Simulation summary

Within MACE-MPA-0 (machine-learned potential), a C_B center in manganese aluminum boride MAB phase (1 out of 10) is found to have an energy of substitution of 1.74 eV.
Within BLYP, a neutral V_Sc center in tetragonal Sc₄InN₅ (space group No. 87) (30-atom supercell) (remark: doubtful) is found to have a total spin moment ms of the cell of 0.901 Bohr magnetons.
Fe2TeSe3 (space group Pm) was studied in DFT (PBEsol), where its enthalpy of formation equals -0.38 eV per atom.
Within DFT-LDA, a two-dimensional structure of hexagonal WS₂ (tungsten disulfide) (space group No. 194) (3L) is found to have an energy of cleavage of 0.20 J/m².
Within r2SCAN meta-GGA, a two-dimensional structure of monoclinic Hf₂P₃I₃ (space group No. 6) (3L) (remark: doubtful: differences from other cells or methods may come from unequal k-meshes, smearings or other settings) is found to have a D(E) averaged from about 0.2 eV below to about 0.2 eV above EF of 0.194 states/eV per atom.
A Te_S center (4-fold site) in rhombohedral CuCrS₂ (copper chromium disulfide) (space group No. 160) (1 out of 14) was studied in DFT (PBEsol), where its energy of substitution equals 1.59 eV.
Within MACE-MPA-0 (machine-learned potential), K3Ag6NbP2S12 (space group I222) is found to have a K0 of 32 GPa.
the (110) tetragonal Fe₂Co₃Al surface (space group No. 123) (8.1 Å slab) was studied in EAM (force field), where its surface energy σ equals 1.69 J/m².
the (110) orthorhombic TiVGe₂Si₂ surface (space group No. 22) (4.2 Å slab) was studied in r2SCAN meta-GGA, where its work function φ equals 4.59 eV.
monoclinic Al₇SnSe₆S₂ (space group No. 8) (intermediate pair configuration) was studied in r2SCAN+D3(BJ) (remark: doubtful), where its pair binding energy (negative = bound) equals -0.287 eV.
ilmenite-type LiNbO3 (space group R-3) was studied in PW91, where its atomic volume equals 11.4 Å3/atom. Measurements on it find a volume of 11.26 Å³/atom (diffraction).
the (110) orthorhombic Fe₂CoCu surface (space group No. 47) (8.3 Å slab) was studied in DFT-LDA, where its D(E) averaged from about 0.2 eV below to about 0.2 eV above EF equals 1.102 states/eV per atom, its spin polarization near EF equals -59.02 % and its maximum local spin moment equals 2.648 Bohr magnetons.
the (10-10) hexagonal Re₂C surface (space group No. 194) (5.0 Å slab) was studied in PET-MAD-S 1.6 (machine-learned potential), where its surface energy σ equals 3.25 J/m².
orthorhombic CoPtSi₂ (space group No. 26) was studied in DFT (PBE), where its enthalpy of formation equals -0.63 eV per atom.
4H-SnS2 (space group P63mc) was studied in PBEsol+D3, where its calculated Eg (direct) equals 1.412 eV. As measured, SnS2 (CdI2 type (C6), P-3m1) has a smallest direct gap of 2.88 eV (direct transition, optical absorption).
Within DFT (PBE), the (11-20) trigonal Si₂CGe surface (space group No. 156) (5.1 Å slab) (remark: doubtful: it includes the strain energy of another functional's geometry) is found to have a surface energy σ of 0.54 J/m².
the (010) beta-bismuth trifluoride surface (7.2 Å slab) was studied in HSE06@PBE, where its valence band maximum below the vacuum level equals 9.42 eV.
Within EAM (force field), WMo6 (space group C2/m) is found to have a lowest zone-center optical phonon frequency (negative if imaginary) of 146.3 1/cm.
the (11-20) trigonal MgZnPI surface (space group No. 156) (4.3 Å slab) was studied in DFT (PBE), where its calculated Eg (direct) equals 2.428 eV.
the (11-20) trigonal Ga₃P₂As surface (space group No. 156) (7.9 Å slab) was studied in MACE-MPA-0 (machine-learned potential), where its surface energy σ equals 0.65 J/m².
An Al_Sn center in Heusler VCo₂Sn (1 out of 8) was studied in DFT (PBE), where its lattice constant a equals 5.991 angstrom, its mean distance between the dopant and its 8 nearest neighbours equals 2.493 angstrom and its atomic volume change ΔΩ/Ω0 equals -1.457 %.
A neutral Mo vacancy in Mo3IrO8 (space group R-3) (24-atom cell) was studied in r2SCAN meta-GGA, where its D(E) averaged from about 0.4 eV below to about 0.4 eV above EF equals 0.290 states/eV per atom, its spin polarization near EF equals 62.71 %, its total spin moment ms of the cell equals 3.967 Bohr magnetons and its maximum local spin moment equals 0.922 Bohr magnetons.
A Zn_Cu center in tetragonal RuCuAl₄ (space group No. 97) (1 out of 4) was studied in SevenNet-l3i5 (machine-learned potential), where its energy of substitution equals 0.23 eV.
Within PET-MAD-S 1.6 (machine-learned potential), BiSbTe (space group P3m1) (remark: without LO-TO splitting) is found to have an ω_max(Γ) of 155 1/cm.